| formula | symmetry | case | functional | result | experimental value |
|---|---|---|---|---|---|
| Pb2SnO4 | P42/mbc | - | PBE | effective mass of electrons 0.32 m₀ | - |
| PtZrSi | F-43m, No. 216 | ε_biax = -1% in the (001) plane | PET-MAD-S 1.6+D3(BJ) (machine-learned potential) | average volume per atom 19 Å³ per atom | unstrained PtZrSi (Pnma): volume 16.17 Å³/atom (295 K, diffraction) |